Sr3Sc2Ag2O5Se2 (I4/mmm): calculated and measured properties

### Lattice constant a
| source | value | notes |
|---|---|---|
| DFT-r2SCAN | 4.134 Å | calculated |
| experiment | 4.134 Å | powder XRD |

### Band gap
| source | value | notes |
|---|---|---|
| DFT-HSE06 | 2.32 eV | calculated |
| TASK | 2.38 eV | calculated |
| DFT (LDA) | 1.15 eV | calculated |
| r²SCAN+D3(BJ) | 1.83 eV | calculated |
| DFT-r2SCAN | 1.77 eV | calculated |
| DD-RSH-CAM | 2.98 eV | calculated |
| DFT-PBEsol | 1.30 eV | calculated |
| vdW-DF-C09 | 1.29 eV | calculated |
| experiment | 2.4 eV | polycrystal, 295 K, diffuse reflectance |

### Lattice constant c
| source | value | notes |
|---|---|---|
| DFT-r2SCAN | 28 Å | calculated |
| experiment | 27.808 Å | powder XRD |